Calculated properties

Compound & Space group & Case & Theory & Remark & Result & experiment \\
\hline
ScTaCo2Bi2 & I-42d & - & r2SCAN meta-GGA & - & V/N 18.9 Å³ per atom & - \\
ScAlZr12N16 & P4/mmm & - & r2SCAN meta-GGA & - & D$_{calc}$ 6.25 g/cm³; energy above the lowest-energy combination of other phases 43 meV atom⁻¹; E$_{coh}$ 6.92 eV/atom; density of states at the Fermi level 0.15 per eV per atom & - \\
GaSbO4 & I41md & - & HISS & - & calculated HISS band gap 3.98 eV; calculated HISS minimum direct gap minus fundamental gap 0.00 eV & - \\
FeV3O8 & P1 & - & r2SCAN+U & - & calculated bandgap energy 0.55 eV & - \\
ZnCu$_2$Pt$_3$H$_2$ & P$\bar{3}$m1, no. 164 & - & r2SCAN meta-GGA & - & ΔE$_f$ -0.05 eV/atom & - \\
GaScBa$_2$O$_5$ & Imma, no. 74 & - & r2SCAN meta-GGA & - & ΔE$_f$ -3.03 eV/atom & - \\
Sc$_3$GeTe$_2$ & Immm, no. 71 & - & r2SCAN+rVV10 & - & V/N 23.8 Å³ per atom & - \\
HfY$_2$C$_2$ & P$\bar{3}$m1, no. 164 & - & r2SCAN+D4 & the magnetic order is undecided & maximum local magnetic moment 0.03 Bohr magnetons; magnetisation μ$_{0M}$ 0.05 T; modulus of the electron spin polarization P(E$_F$) 16 % & - \\
Ge$_3$Te$_2$Se & P3m1, no. 156 & temperature: 900, bands: hse06, carriers: electrons, doping: 19 & AMSET without the carriers' screening of phonons (r2SCAN's bands fitted to HSE06's, with spin-orbit coupling) & - & fraction of electron scattering due to polar phonons in the pure crystal at 900 K 71 %; electron POP scattering rate at 900 K (undoped crystal) 52.8 per ps; n-type Seebeck coefficient S (10¹⁹ cm⁻³, 900 K, AMSET) -367 uV/K & - \\
rocksalt terbium arsenide & - & - & r2SCAN meta-GGA & 4f moments left out & magnetization M 0.00 Bohr magnetons per atom & - \\
Pd$_3$MgB & Pnma, no. 62 & - & r2SCAN meta-GGA & - & shear elastic modulus 36 GPa; elastic modulus 101 GPa & - \\
Po$_2$Te$_3$ & P3m1, no. 156 & - & r2SCAN+rVV10 & - & shear elastic modulus 16 GPa; elastic modulus 39 GPa & - \\
CuKSiTe$_3$ & P2$_1$3, no. 198 & - & r2SCAN+rVV10 & - & V/N 32.7 Å³ per atom & - \\
chalcopyrite In$_{0.5}$Ga$_{0.5}$As & - & temperature: 300, bands: hse06, carriers: holes, doping: 19 & strained cells' stresses (r2SCAN+rVV10) & - & longitudinal modulus used as AMSET input 116 GPa & - \\
V$_3$Nb$_3$O$_8$ & P2$_1$/m, no. 11 & - & HSE06, on the structure from r2SCAN+U, of the electrons alone, at long wavelengths & - & index of refraction calculated with HSE06 3.202; HSE06 birefringence 1.430 & - \\
La3ThSi8 & P-4m2 & - & r2SCAN meta-GGA & - & ΔE$_f$ -0.67 eV/atom & - \\
Cu$_2$LaKB$_2$Se$_6$ & P$\bar{3}$, no. 147 & - & HSE06 hybrid DFT & - & high-frequency relative permittivity 4.69; lowest zone-center optical phonon frequency -21 cm-1; ω$_{max}$(Γ) with LO–TO splitting 763 cm-1 & - \\
ordered NbI$_{2.5}$Br$_{0.5}$ & Pmmn, no. 59 & gap: HSE06, wavelength: 589, thickness: 30 & r2SCAN+rVV10 with independent particles and HSE06's gap & - & spread in the absorption edge across light polarizations 0.21 eV; optical absorption coefficient α at 589 nm 6.21 per μm; photovoltaic efficiency limit for an absorber thickness of 30 nm 13.0 %; independent-particle electronic dielectric constant 7.47 & - \\
PbMg$_{23}$Sr$_6$ & Fm$\bar{3}$m, no. 225 & - & a learned potential, quasi-harmonic to first order, on a structure that the potential relaxed and DFT didn't & - & average linear thermal expansion coefficient at 300 K (machine-learning potential) 20.9 ppm/K; Grüneisen parameter γ at 300 K (MLIP) 1.27; thermal pressure coefficient at 300 K from a machine-learning potential 1.79 MPa/K; linear thermal expansion coefficient along the a axis at 300 K from a machine-learning potential 20.9 ppm/K; α$_b$ (300 K, MLIP) 20.9 ppm/K; thermal expansion coefficient along the c axis at 300 K from a machine-learned potential 20.9 ppm/K & - \\
CuBF$_5$ & P4/n, no. 85 & - & r2SCAN+U+rVV10 & - & shear elastic modulus 27 GPa; elastic modulus 70 GPa & - \\
ilmenite-type lithium tantalate & - & - & PBE0 & - & V/N 11.2 Å³ per atom & LiTaO3 (R3c): volume 10.57 Å³/atom (293 K, diffraction) \\
scheelite-type hafnium germanate & - & - & r2SCAN+rVV10 & - & magnetization M 0.00 Bohr magnetons per atom & - \\
Zr7Fe22 & Fm-3m & - & r2SCAN meta-GGA & - & maximum local magnetic moment 2.63 Bohr magnetons; magnetisation μ$_{0M}$ 1.29 T; modulus of the electron spin polarization P(E$_F$) 20 %; energy advantage of parallel spin alignment over the best alternative arrangement 247 meV per magnetic atom & - \\
Cs2W3Mo3Te3Se3 & P-6 & - & vdW-DF-cx & - & V/N 27.2 Å³ per atom & - \\
Nb$_3$Zr$_3$C & Fd$\bar{3}$m, no. 227 & spin-orbit: if heavy & isotropic Eliashberg theory in r2SCAN & - & isotropic Eliashberg T$_c$ 16.5 K & - \\
Hf$_4$Rb$_4$Ge$_3$O$_{16}$ & R3m, no. 160 & - & r2SCANh & - & ε(0) 9.6 & - \\
Al$_3$Cu$_{12}$Si$_4$ & I$\bar{4}$3d, no. 220 & - & r2SCAN, from the Fermi surface & - & directionally averaged Drude plasma energy 3.35 eV & - \\
Gd2CoIrB4 & P21/m & - & r2SCAN+rVV10, harmonic & - & lowest zone-centre optical mode frequency calculated with r2SCAN (negative if imaginary) 104 cm-1; r2SCAN wavenumber of the highest optical mode at Γ excluding the non-analytical term 926 cm-1; min. cell-doubling phonon freq. (r2SCAN, imaginary as negative) 73 cm-1; r2SCAN most negative phonon frequency (0 if no imaginary modes) 0 cm-1; maximum phonon frequency (r2SCAN) 929 cm-1; mean phonon wavenumber at the r²SCAN level 363 cm-1 & - \\
PtNiFe$_4$ & P3m1, no. 156 & - & G0W0 from PBEsol & - & τ$_e$ at 2 eV (G₀W₀, PBEsol starting point) 2.2 fs; electron IMFP at 2 eV from PBEsol-based G0W0 0.8 nm; electron IMFP at 5 eV from PBEsol-based G0W0 1.1 nm; PBEsol+G0W0 quasiparticle lifetime of holes 2 eV below the Fermi level 2.7 fs; hole IMFP at 2 eV from PBEsol-based G0W0 0.4 nm; IMFP of majority-spin electrons relative to minority-spin electrons at 2 eV (single-shot GW, PBEsol orbitals) 31.6 & - \\
ZnHf2Zr3Ta2O16 & P-1 & - & r2SCAN meta-GGA & - & calculated bandgap energy 3.46 eV & - \\
orthorhombic Al$_6$Mn & - & - & r2SCAN meta-GGA & - & V/N 15.2 Å³ per atom & - \\
NiHgO$_2$ & R$\bar{3}$m, no. 166 & - & r2SCAN+U & - & bulk modulus K 128 GPa & - \\